Simulation summary

Compound	Space group	System	experiment	Functional	Remark	Result
MnBa2P2O8	#12	-	-	HSE	-	maximum local spin moment 4.352 μ_B
OsS2Cl12	#12	on the lattice of OsS2Br12	-	r2SCAN+rVV10	-	maximum local spin moment 1.559 μ_B
Pb7Fe7F34	#12	-	-	LDA+U	not the ground state	maximum local spin moment 4.256 μ_B
H4MnO2F2	#12	on the lattice of H4CuO2F2	-	HSE12s	-	maximum local spin moment 4.652 μ_B; optical transition energy (median) 17.76 eV
IrLa6O12	#148	-	-	HSE	-	maximum local spin moment 0.608 μ_B
UNaF6	#148	-	-	GGA-PBEsol	-	maximum local spin moment 1.068 μ_B
CdIrF6	R-3	on the lattice of HgIrF6	-	DFT-LDA	doubtful: the smearing may have much effect on the result	maximum local spin moment 0.559 μ_B
MnCu2GeS4	#121	-1% biaxial strain in the (001) plane	unstrained MnCu2GeS4 (Pmn21): ordered moment 4.3 μB (for Mn, neutron diffraction)	HSE	-	maximum local spin moment 4.434 μ_B
HgFeCd2Te4	#25	+2.25% uniaxial strain along [010], other dimensions held	-	HSE	-	maximum local spin moment 3.651 μ_B; elastic strain energy 3.417 meV/atom; uniaxial stress (tension positive) 1.419 GPa
LiSc2OsO6	P21/c	+0.5% biaxial strain in the (001) plane	-	GGA-PBEsol	-	maximum local spin moment 1.956 μ_B; elastic strain energy 0.351 meV/atom; mean in-plane stress σ_∥ (positive = tensile) 1.197 GPa
SnFeNa2S4	#42	-	-	GGA-PBEsol	-	maximum local spin moment 3.166 μ_B
VBr3	#12	-	-	HSE06+D3(BJ)	-	maximum local spin moment 1.919 μ_B
Sc4Fe7P2	Pbam	-	-	GGA-PBE	-	maximum local spin moment 2.160 μ_B
FeCa3N3	#63	-	-	HSE	-	maximum local spin moment 2.483 μ_B
FrMnP	P4/nmm	-	-	GGA-PBEsol	-	maximum local spin moment 2.762 μ_B
SnCoO3	#148	-3% uniaxial strain along [0001]	-	BEEF-vdW	-	maximum local spin moment 2.611 μ_B; elastic strain energy 5.431 meV/atom; uniaxial stress (tension positive) -4.619 GPa